First-principles data

Task: estimate the PBEsol result for B2 PdCu.
Answer: unit cell dimension a 2.969 Å, density ρ 10.79 g/cm³ and mean nearest-neighbour (NN) spacing 2.571 Å
When it is measured, a = 2.99 Å (CsCl type).

Task: estimate the PBE result for ordered Hf0.25Zr0.75O2 (P-42m).
Answer: unit cell dimension a 5.114 Å, lattice parameter c 5.272 Å, density ρ 6.986 g/cm³ and mean nearest-neighbour (NN) spacing 2.076 Å

Q: What does r2SCAN give for ordered Hg0.125Zn0.875Te (Pm) (-1.5% (010) biaxial strain)?
A: The unit cell dimension a is 7.441 Å, the b-axis length is 4.413 Å, the lattice parameter c is 14.26 Å, the density ρ is 6.047 g/cm³, the mean nearest-neighbour (NN) spacing is 2.632 Å and the minimum first-shell coordination distance d_min of Zn is 2.597 Å.

Task: estimate the r2SCAN result for ideal β-cristobalite GeO2 (Fd-3m).
Answer: unit cell dimension a 7.929 Å, density ρ 2.788 g/cm³, mean nearest-neighbour (NN) spacing 1.717 Å and d_min(Ge–any atom) 1.717 Å
Measurements on GeO2 (α) find a density of 6.239 g/cm³.

Q: What does PBE+D3(BJ) give for In2Ga2SSe3 (P3m1)?
A: The unit cell dimension a is 3.843 Å, the lattice parameter c is 16.25 Å, the density ρ is 5.097 g/cm³, the mean nearest-neighbour (NN) spacing is 2.540 Å, the minimum first-shell coordination distance d_min of Se is 2.500 Å and the largest Se–ligand distance in the first coordination shell is 2.619 Å.

Q: What does PBEsol give for scandium tantalate (ScTaO4) (P-4m2) (under an applied pressure of 2.5 GPa)?
A: The unit cell dimension a is 3.475 Å, the lattice parameter c is 5.114 Å, the density ρ is 7.795 g/cm³, the mean nearest-neighbour (NN) spacing is 2.013 Å, the minimum first-shell coordination distance d_min of Ta is 1.977 Å and the largest Ta–ligand distance in the first coordination shell is 1.977 Å.

Task: estimate the PBEsol result for Hf8Al4CN3 (P-3m1).
Answer: unit cell dimension a 3.186 Å, lattice parameter c 28.41 Å, density ρ 10.57 g/cm³, mean nearest-neighbour (NN) spacing 2.404 Å, minimum first-shell coordination distance d_min of Hf 2.222 Å and largest Hf–ligand distance in the first coordination shell 2.232 Å

Q: What does PBEsol give for aluminum nitride (AlN) (F-43m) (-2% (111) biaxial strain)?
A: The unit cell dimension a is 4.330 Å, the density ρ is 3.354 g/cm³, the mean nearest-neighbour (NN) spacing is 1.871 Å, the minimum first-shell coordination distance d_min of N is 1.871 Å, the largest N–ligand distance in the first coordination shell is 1.889 Å and the εzz (z normal to the (111) plane) is 0.749 %.
In experiments on unstrained AlN (wurtzite, P63mc), the density is 3.26 g/cm³ (300 K). In experiments on unstrained AlN (zincblende, F-43m), a = 4.38 Å.

Q: What does PBEsol give for ordered VSe0.5S0.5 (Pmmn)?
A: The unit cell dimension a is 3.209 Å, the b-axis length is 6.133 Å, the lattice parameter c is 5.724 Å, the density ρ is 6.277 g/cm³, the mean nearest-neighbour (NN) spacing is 2.348 Å and the minimum first-shell coordination distance d_min of S is 2.285 Å.

Q: What does PBE+U give for sodium manganese oxide (Na5MnO4) (Pmn21)?
A: The unit cell dimension a is 7.884 Å, the b-axis length is 6.064 Å and the lattice parameter c is 5.879 Å.

Q: What does PBE give for titanium platinum silicide (TiPtSi2) (Pmn21) (+1.5% (001) biaxial strain)?
A: The unit cell dimension a is 4.103 Å, the b-axis length is 5.742 Å, the lattice parameter c is 5.044 Å, the density ρ is 8.359 g/cm³, the mean nearest-neighbour (NN) spacing is 2.549 Å and the minimum first-shell coordination distance d_min of Ti is 2.604 Å.

Q: What does PBE give for cubic perovskite BaRuO3 (Pm-3m)?
A: The unit cell dimension a is 4.044 Å, the density ρ is 7.189 g/cm³ and the mean nearest-neighbour (NN) spacing is 2.190 Å.
When it is measured, a = 4.006 Å (powder X-ray diffraction).

Task: estimate the PBE result for hafnium oxide (HfO2) (Pca21) (+2% (001) biaxial strain).
Answer: unit cell dimension a 5.373 Å, b-axis length 5.149 Å, lattice parameter c 5.030 Å, density ρ 10.05 g/cm³, mean nearest-neighbour (NN) spacing 2.075 Å and minimum first-shell coordination distance d_min of Hf 2.054 Å
In experiments on unstrained HfO2 (phase not stated), the density is 10.2 g/cm³.

Task: estimate the PBE result for indium gallium aluminum nitride (InGaAl2N4) (P3m1) (+3% uniaxial strain parallel to [0001]).
Answer: unit cell dimension a 3.232 Å, lattice parameter c 10.98 Å, density ρ 4.921 g/cm³, mean nearest-neighbour (NN) spacing 1.962 Å, minimum first-shell coordination distance d_min of Ga 1.994 Å and largest Ga–ligand distance in the first coordination shell 2.008 Å

Task: estimate the PBE+D3(BJ) result for Ca3Ga2O5Cl2 (I4/mmm) (-1% uniaxial strain parallel to [110]).
Answer: unit cell dimension a 3.813 Å, lattice parameter c 23.26 Å, density ρ 4.033 g/cm³, mean nearest-neighbour (NN) spacing 2.219 Å, minimum first-shell coordination distance d_min of Ca 2.398 Å and largest Ca–ligand distance in the first coordination shell 2.895 Å

Q: What does PBE give for magnesium zinc gallium oxide (MgZnGa4O8) (F-43m)?
A: The unit cell dimension a is 8.460 Å, the density ρ is 5.446 g/cm³, the mean nearest-neighbour (NN) spacing is 2.004 Å, the minimum first-shell coordination distance d_min of Mg is 1.993 Å and the largest Mg–ligand distance in the first coordination shell is 1.993 Å.

Task: estimate the PBE result for cobalt platinum nickel silicide (Co3PtNiSi5) (P4mm).
Answer: unit cell dimension a 2.805 Å, lattice parameter c 14.81 Å, density ρ 8.136 g/cm³ and mean nearest-neighbour (NN) spacing 2.447 Å

Task: estimate the PBEsol result for lutetium fluoride (LuF3) (P-3m1) (remark: doubtful).
Answer: unit cell dimension a 3.808 Å, lattice parameter c 4.204 Å, mean nearest-neighbour (NN) spacing 2.174 Å, minimum first-shell coordination distance d_min of Lu 2.102 Å and largest Lu–ligand distance in the first coordination shell 2.246 Å

Task: estimate the PBE+D3(BJ) result for K2SrH2Br2 (P4/mmm) (under an applied pressure of 4 GPa).
Answer: unit cell dimension a 4.422 Å, lattice parameter c 9.157 Å, density ρ 3.038 g/cm³ and mean nearest-neighbour (NN) spacing 2.683 Å

Task: estimate the PBE+U result for lead iron fluoride (PbFeF4) (I4/mcm).
Answer: unit cell dimension a 5.832 Å and lattice parameter c 11.23 Å

Task: estimate the PBEsol result for KLaHfSnO6 (F-43m).
Answer: unit cell dimension a 8.143 Å, density ρ 7.026 g/cm³ and mean nearest-neighbour (NN) spacing 2.199 Å

Task: estimate the r2SCAN result for CsRbSr2Cl6 (Amm2) (-0.5% biaxial strain in the (001) plane).
Answer: unit cell dimension a 10.77 Å, b-axis length 4.306 Å, lattice parameter c 14.32 Å, density ρ 3.032 g/cm³, mean nearest-neighbour (NN) spacing 2.980 Å and minimum first-shell coordination distance d_min of Sr 2.849 Å

Task: estimate the PBE result for Ge5C (P-62m) (+1% (0001) biaxial strain).
Answer: unit cell dimension a 6.656 Å, lattice parameter c 6.128 Å, density ρ 5.299 g/cm³, mean nearest-neighbour (NN) spacing 2.125 Å, minimum first-shell coordination distance d_min of Ge 2.083 Å and largest Ge–ligand distance in the first coordination shell 2.511 Å

Q: What does PBE give for titanium tantalum niobium nitride (Ti2TaNbN4) (P2/m) (under an applied pressure of 8 GPa)?
A: The unit cell dimension a is 5.248 Å, the b-axis length is 3.034 Å, the lattice parameter c is 5.291 Å, the density ρ is 8.890 g/cm³ and the mean nearest-neighbour (NN) spacing is 2.128 Å.